Task: estimate the mBEEF result for LaCrO3 (R-3c) (remark: not the ground state; doubtful: it includes the strain energy of another functional's geometry).
Answer: E_form -3.17 eV per atom
Measurements on LaCrO3 (Pnma) find a formation enthalpy of -1536 kJ/mol, or -3.184 eV/atom (298.15 K, from solid-state cell emf measured at 875-1175 K).